Calculated properties

## Ba₃Sr₂Ca (100) [Cmmm, orthorhombic], 6.6 Å thick film
DFT (PBEsol) results
remark: doubtful
average DOS within approximately ±0.2 eV of the Fermi level: 1.320 states/eV per atom

## Hf2FeIn [P4/mmm], (110) surface, 4.3 Å film
WC results
average DOS within approximately ±0.2 eV of the Fermi level: 0.946 states/eV per atom

## ScFe₄P₂ (100) [P4₂/mnm, tetragonal], 10.2 Å thick film
hybrid DFT (HSE06) results
average DOS within approximately ±0.2 eV of the Fermi level: 0.282 states/eV per atom
spin polarization ratio near the Fermi energy: -15.13 %
maximum spin magnetic moment on a single atom: 3.079 μ_B

## TiTa₂C₂ (110) [C2/c, monoclinic], 13.3 Å thick film
DFT (r2SCAN) results
average DOS within approximately ±0.2 eV of the Fermi level: 0.455 states/eV per atom

## Y₄Sc₃ (101) [I4/mmm, tetragonal], 6.8 Å thick film
hybrid DFT (HSE06) results
average DOS within approximately ±0.2 eV of the Fermi level: 1.364 states/eV per atom

## RhAl₄Ge (110) [I4₁/amd, tetragonal], 6.3 Å thick film
DFT (PBEsol) results
average DOS within approximately ±0.2 eV of the Fermi level: 0.453 states/eV per atom

## MgHfAs₂, (11-20) film, slab thickness of about 8 Å, indexed in the ordered cell, As atoms nearest the surface replaced with Sb
DFT (r2SCAN) results
average DOS within approximately ±0.2 eV of the Fermi level: 0.215 states/eV per atom

## Ni3Sn [I4/mmm]
DFT (PBEsol) results
average DOS within approximately ±0.2 eV of the Fermi level: 0.641 states/eV per atom
mean Fermi velocity ⟨v_F⟩: 3.951 10⁵ m/s

## ScPtCu (110) [I4mm, tetragonal], 9.5 Å thick film
DFT (PBEsol) results
average DOS within approximately ±0.2 eV of the Fermi level: 0.579 states/eV per atom

## Ni2HfGe2 [I4/mmm], (100) surface, 5.7 Å film
HISS results
remark: doubtful
average DOS within approximately ±0.2 eV of the Fermi level: 0.427 states/eV per atom

## Hf3P [I-4], (100) surface, 10.6 Å film
DFT (PBEsol) results
average DOS within approximately ±0.2 eV of the Fermi level: 0.856 states/eV per atom

## TaWMoSi6 [I4mm], (110) surface, 4.5 Å film
hybrid DFT (HSE06) results
average DOS within approximately ±0.2 eV of the Fermi level: 0.422 states/eV per atom

## Hf₂Se₃ (010) [C2/c, monoclinic], 11.1 Å thick film
DFT (r2SCAN) results
average DOS within approximately ±0.2 eV of the Fermi level: 0.531 states/eV per atom

## Mo₃Cr₄ (110) [I4/mmm, tetragonal], 8.4 Å thick film
DFT (LDA) results
average DOS within approximately ±0.2 eV of the Fermi level: 1.020 states/eV per atom

## TiIrZn₂ [F-43m, cubic]
optB88-vdW results
average DOS within approximately ±0.2 eV of the Fermi level: 0.773 states/eV per atom
mean Fermi velocity ⟨v_F⟩: 3.162 10⁵ m/s

## V₂MoMn, (110) film, ca. 8 Å thick, outermost manganese exchanged for hafnium
DFT (PBEsol) results
average DOS within approximately ±0.2 eV of the Fermi level: 1.058 states/eV per atom

## ErTiSi [P4/nmm, tetragonal]
v2-sregTM results
average DOS within approximately ±0.2 eV of the Fermi level: 2.317 states/eV per atom
spin polarization ratio near the Fermi energy: -65.57 %
maximum spin magnetic moment on a single atom: 2.701 μ_B
experiment: ordered moment 8.4 μB (for Er, give or take 0.5, at 2 K, by neutron diffraction, on a powder)

## Sr₂ZnGeN (010) [P2₁/m, monoclinic], 9.4 Å thick film
WC results
average DOS within approximately ±0.2 eV of the Fermi level: 0.713 states/eV per atom

## ZrSi2 [Cmcm]
HSE12s results
average DOS within approximately ±0.2 eV of the Fermi level: 0.191 states/eV per atom

## YAg₂GaAl (100) [P4/nmm, tetragonal], 4.1 Å thick film
optB88-vdW results
average DOS within approximately ±0.2 eV of the Fermi level: 0.820 states/eV per atom

## Ta₂CN (11-20) [P-6m2, hexagonal], 8.9 Å thick film
r2SCAN+rVV10 results
average DOS within approximately ±0.2 eV of the Fermi level: 0.455 states/eV per atom

## Sc₄WRu₅ [P4/mmm, tetragonal]
hybrid DFT (HSE06) results
average DOS within approximately ±0.2 eV of the Fermi level: 0.348 states/eV per atom

## Au₃Cu₂Ge [P4/mmm, tetragonal]
SCAN+rVV10 results
average DOS within approximately ±0.2 eV of the Fermi level: 0.305 states/eV per atom

## SrLaCo [Cmcm, orthorhombic]
hybrid DFT (HSE06) results
average DOS within approximately ±0.2 eV of the Fermi level: 0.501 states/eV per atom